Computed values

compound & symmetry & case & experiment & method & remark & result \\
\hline
Hf2S2SeTe & P3m1 & - & - & r2SCAN+D3(BJ) & - & cell volume per atom 25 Å3/atom \\
InSc3Y4N8 & P2/m & uniaxially strained by +1% along [001] & - & PBEsol & - & cell volume per atom 13 Å3/atom \\
InBe3 & P-6m2 & - & - & PBEsol & doubtful: the cell is unstable against strain in DFT & second-order elastic constant C11 62.52 GPa; second-order elastic constant C12 144.2 GPa; second-order elastic constant C13 48.40 GPa; second-order elastic constant C33 127.8 GPa; second-order elastic constant C44 -88.07 GPa \\
CuCaO2 & P4/mmm & - & - & PBEsol & - & cell volume per atom 12 Å3/atom \\
Sc2YLaO6 & P-3m1 & +3% biaxial strain parallel to (10-10), zero out-of-plane strain & - & PBE & - & average electron effective mass 1.02 mₑ \\
zinc-blende InN & - & - & - & GFN1-xTB (tight binding) & - & energy relative to wurtzite -9.73 meV/atom \\
Ga2InN3 & C2221 & - & - & RPBE & doubtful: it includes the strain energy of another functional's geometry & ΔE relative to the I-4m2 configuration -8.742 meV/atom \\
Ruddlesden-Popper Fe2Sr3O6 & I4/mmm & ε_biax = -1.2% in the (110) plane & - & PET-OMat-S (machine-learned potential) & - & cell volume per atom 14 Å3/atom \\
Zn2CdMgS4 & P3m1 & uniaxially strained by +1.5% along [0001] & - & PBEsol & - & ε(0) 9 \\
TiKSe2 & R3m & - & - & PET-OMat-S (machine-learned potential) & - & ΔH_f -1.2 eV per atom \\
HgZn2CdSe2Te2 & Cmm2 & - & - & PBE & - & ΔH_f -0.4 eV per atom \\
FeNi3 & Fm-3m & - & FeNi3 (Pm-3m): saturation moment per atom = 1.183 μB (magnetic induction) & BLYP & - & magnetization M 1.1 μB/atom \\